DFT results

MnI2 in C2/m (+3.6% uniaxial deformation along [010]) was studied in DFT (LDA), where its volume equals 31 Å³/atom.

TaVCo6 in P-6m2 (under 8 GPa pressure) was studied in DFT-PBEsol, where its volume equals 11 Å³/atom.

InBSb2 in R3m (under 1 GPa pressure) was studied in DFT-PBE, where its volume equals 26 Å³/atom.

Na2MgZnAs2 in P-4m2 (biaxial ε_∥ = -2%, (001) plane) was studied in PET-MAD-S 1.6 (machine-learned potential), where its volume equals 21 Å³/atom.

Mo4S5Se3 in P3m1 (-2.4% biaxial strain in the (0001) plane) was studied in PET-OMat-S+D3(BJ) (machine-learned potential), where its volume equals 18 Å³/atom.

Within PET-OMAD-S (machine-learned potential), Nb2Cr2CN in P4mm is found to have a volume of 11 Å³/atom.

Within Stillinger-Weber (force field), HgZn5Te6 in Cm (biaxial ε_∥ = -3%, (100) plane) is found to have a volume of 28 Å³/atom.

Within GFN1-xTB (tight binding), NbWMo2S8 in Cm (-1.2% uniaxial strain along [010]) is found to have a volume of 17 Å³/atom.

RhCoIr2 in C2/m was studied in SevenNet-l3i5 (machine-learned potential) (remark: not the ground state), where its volume equals 14 Å³/atom.

HfTaSe2Te2 in Cm was studied in PBE+D3(BJ), where its volume equals 25 Å³/atom.

Within PET-OMat-S (machine-learned potential), Cd5ZnO6 in P2/m is found to have a volume of 13 Å³/atom.

Within PET-OMAD-S (machine-learned potential), CdZnTe2 in P3m1 (biaxial ε_∥ = -3%, (0001) plane) is found to have a volume of 30 Å³/atom.

Within rev-vdW-DF2, NbS2 in P-3m1 is found to have a volume of 19 Å³/atom.

Within DFT-PBE, AuCu2Sn3 in Cm (biaxial ε_∥ = -1.5%, (001) plane) is found to have a volume of 21 Å³/atom.

When TiN (Fm-3m) is measured, the volume is 9.51 Å³/atom (diffraction). Within DFT (r2SCAN), TiN is found to have a volume of 10 Å³/atom.

MgCoO2 in Cm was studied in MACE-MPA-0 (machine-learned potential) (remark: not the ground state), where its volume equals 12 Å³/atom.

Within SevenNet-0 (machine-learned potential), CrSi2-type WAl2 in P6222 is found to have a volume of 15 Å³/atom.

LaBiFe2O6 in R3 (biaxial ε_∥ = -1.6%, (0001) plane) was studied in DFT (r2SCAN), where its volume equals 12 Å³/atom.

Within PET-MAD-S 1.6 (machine-learned potential), GaAl2BAs4 in Cm (under 3 GPa pressure) is found to have a volume of 20 Å³/atom.

CdHgBe2S4 in P3m1 (+0.75% uniaxial deformation along [0001]) was studied in DFT-PBEsol, where its volume equals 19 Å³/atom.

Experiment gives YAlO3 (P63/mmc) a volume of 12.34 Å³/atom (diffraction). YAlO3 in R-3c was studied in DFT (r2SCAN), where its volume equals 10 Å³/atom.

Experimentally, unstrained Au2Pb (Fd-3m) has a volume of 20.75 Å³/atom (diffraction). Within DFT (r2SCAN), cubic Laves phase Au2Pb (biaxial ε_∥ = +1%, (001) plane) is found to have a volume of 22 Å³/atom.

As measured, VSi2 (P6422) has a volume of 12.82 Å³/atom (diffraction). Within PET-MAD-S 1.6 (machine-learned potential), VSi2 in Fddd is found to have a volume of 12 Å³/atom.

Within r2SCAN+D3(BJ), HfSSe in P-3m1 (P-3m1 order with 12% unlike pairs) is found to have a volume of 24 Å³/atom.